Simulation summary

compound  symmetry  case  method  volume per atom [A^3/atom]  expt.
Y4PO4Cl  C2/m  -  SevenNet-0 (machine-learned potential)  18.0  -
HfSnO₄  P4̄m2, #115  at 3 GPa  SevenNet-l3i5 (machine-learned potential)  11.5  -
TaV₃O₈  Amm2, #38  -  MACE-MPA-0 (machine-learned potential)  13.1  -
Cu₂O  Cmcm, #63  -  SevenNet-l3i5 (machine-learned potential)  13.3  Cu2O (Pn-3m): volume 12.97 Å³/atom (diffraction)
MoN  P6₃/mmc, #194  +0.8% uniaxial deformation along [112̄0]  PBEsol  9.9  unstrained MoN (P63mc): volume 10.01 Å³/atom (diffraction)
CsPbI₃  P4/mbm, #127  -4.5% isotropic strain within the (001) plane  PET-MAD-S 1.6 (machine-learned potential)  45.8  unstrained CsPbI3 (Pnma): volume 47.46 Å³/atom (295 K, diffraction)
fcc Mg  -  -  PBE  23.1  Mg (P63/mmc): volume 23.24 Å³/atom (diffraction)
Sn2GeSi  Pm  -  PBE  28.7  -
HfTiZr₂S₈  C222, #21  -  PBE  23.3  -
BaSrTiZrO₆  F4̄3m, #216  -1.6% isotropic strain within the (001) plane  PBEsol  12.9  -
AlBAs₂  P4̄m2, #115  -  MACE-MPA-0 (machine-learned potential)  18.6  -
TaMo₇N₈  P3m1, #156  -  PET-OMat-S (machine-learned potential)  10.2  -
AlBN₂  P6̄m2, #187  -  LDA  11.9  -
NbW2MoSi8  P2/m  -  PET-MAD-S 1.6 (machine-learned potential)  13.6  -
ordered K₀.₈Na₀.₂Cl  R3̄m, #166  +2.4% isotropic strain within the (0001) plane  MACE-MPA-0 (machine-learned potential)  31.5  -
TiAl3-type TaPd₃  -  -  EAM (force field)  15.7  volume 15.01 Å³/atom (diffraction)